Within DFT (PBE), the (110) face of Hf<sub>2</sub>VRh (P4/mmm) (4.5 Å film) is found to have a density of states N(E) averaged over approximately E<sub>F</sub> ± 0.2 eV of 1.134 states/eV per atom.
Within DFT (LDA), the (001) face of AgAl<sub>3</sub> (C2/m) (14.4 Å film) is found to have a vacuum work function of 4.33 eV.
Within DFT (PBEsol), the (11-20) face of TiHfCN (R3m) (4.7 Å film) is found to have a density of states N(E) averaged over approximately E<sub>F</sub> ± 0.2 eV of 0.339 states/eV per atom.
The (001) face of orthorhombic InS (Pnnm) (3.9 Å film) was studied in DFT (PBEsol), where its calculated minimum direct band gap equals 1.509 eV. When bulk InS (Pnnm) is measured, the smallest direct gap is 2.44 eV (single crystal, 300 K, optical measurements).